First-principles data

PET-OMat-S (machine-learned potential) gives CoPt3Ni2Cu6 (Pmm2) (-1.2% biaxial strain in the (100) plane) an E_strained − E_unstrained of 3.248 meV/atom and an avg. in-plane stress (+ = tension) of -3.370 GPa.
DFT-PBE predicts that Mo4STe7 (P3m1) has a calculated band-gap energy of 0.00 eV.
DFT-PBE gives RuSi2 (Fm-3m) an average DOS within approximately ±0.2 eV of the Fermi level of 0.768 states/eV per atom and a Fermi-surface average of vF of 5.488 10⁵ m/s.
DFT (LDA) predicts that TaPtS4 (P2/m) has a volume per atom of 18.4 Å³/atom.
DFT-r2SCAN gives WMo3 (C2/m) (-1.5% biaxial strain in the (010) plane) a maximum distance from Mo to its first-shell neighbors of 2.747 Å and an out-of-plane strain normal to (010) of 1.337 %.
DFT-r2SCAN gives TiGe (P63/mmc) (started as P63/mmc) an E_form of -0.23 eV per atom.
DFT-PBEsol gives Ru3Co (R-3m) (on the lattice of Ru3Rh) (remark: doubtful) a net magnetic moment μ of 0.36 Bohr magnetons per atom.
DFT-PBEsol predicts that erbium niobate (ErNbO4) (I-4m2) (+4.5% biaxial strain in the (001) plane) has a net magnetic moment μ of 0.50 Bohr magnetons per atom.
DFT-PBE gives HfTi4N5 (I4/m) (+3% uniaxial strain along [001]) an average DOS within approximately ±0.2 eV of the Fermi level of 0.443 states/eV per atom, an E_strained − E_unstrained of 13.17 meV/atom and a σ_uniaxial (tensile > 0) of 13.74 GPa.
DFT-r2SCAN gives ScNi2F8 (I-42m) a net magnetic moment μ of 0.46 Bohr magnetons per atom.
DFT-PBE predicts that half-Heusler titanium nickel tin (F-43m) (+0.75% biaxial strain in the (001) plane) has an E_strained − E_unstrained of 1.314 meV/atom and an avg. in-plane stress (+ = tension) of 1.765 GPa.
RPBE+SOC gives PdAg3 (Cmmm) a calculated band-gap energy of 0.00 eV.
PET-OMAD-S (machine-learned potential) gives PtCu2 (P-3m1) a volume per atom of 12.8 Å³/atom.
DFT-PBEsol predicts that Sr3Pt2S7 (C2/m) (at 1 GPa) has a cell parameter a of 6.520 Å, a lattice parameter b of 6.519 Å, a c lattice constant of 12.41 Å, a ρ of 5.727 g/cm^3, an average nearest-neighbor distance ⟨dNN⟩ of 2.517 Å and a mean Pt-site bond distance (CN = 6) of 2.399 Å.
DFT-r2SCAN gives B2 nickel monoaluminide (+2% uniaxial strain along [111], other dimensions held) an average DOS within approximately ±0.2 eV of the Fermi level of 0.398 states/eV per atom and a Fermi-surface average of vF of 7.430 10⁵ m/s.
When MgZn3O4 (alloy, P63mc) is measured, the band gap is 3.83 eV (film, optical absorption). PBE+D4 predicts that MgZn3O4 (P-43m) (+3% uniaxial strain along [001], other dimensions held) has a calculated direct band gap of 1.148 eV.
PBE+U gives Eu3Rh3Sb4 (I-43d) a maximum local spin moment of 6.710 Bohr magnetons.
revPBE predicts that AlGa2N3 (Cm) (remark: doubtful: it includes the strain energy of another functional's geometry) has an E_form of -0.54 eV per atom.
r2SCAN+D3(BJ) predicts that WReSe3Te (P3m1) (at 6 GPa) has an average DOS within approximately ±0.2 eV of the Fermi level of 0.535 states/eV per atom.
DFT-PBEsol predicts that Ta3Nb2C5 (R-3m) (+1% uniaxial strain along [11-20]) has a volume per atom of 11.0 Å³/atom.
PET-MAD-S 1.6 (machine-learned potential) predicts that In4AlN2Sb3 (R3m) has a G_Hill of 21.11 GPa, an aggregate Young's modulus Y (VRH) of 56.59 GPa, an elastic stiffness constant C11 of 80.61 GPa, an elastic stiffness constant C12 of 43.44 GPa, an elastic stiffness constant C13 of 42.69 GPa and an elastic stiffness constant C33 of 121.2 GPa.
DFT-PBEsol predicts that SrAl2ZrO6 (R32) has a calculated direct band gap of 3.535 eV.
SCAN predicts that PZT 50/50 (Pb2ZrTiO6) (Pmm2) (-2.25% biaxial strain in the (001) plane, other dimensions held) (remark: doubtful) has a harmonic mean of the directional hole effective masses of 0.482 m0.
DFT-PBEsol predicts that In4GaP3Sb2 (R3m) (-3% biaxial strain in the (11-20) plane) has an out-of-plane strain normal to (11-20) of 2.604 %.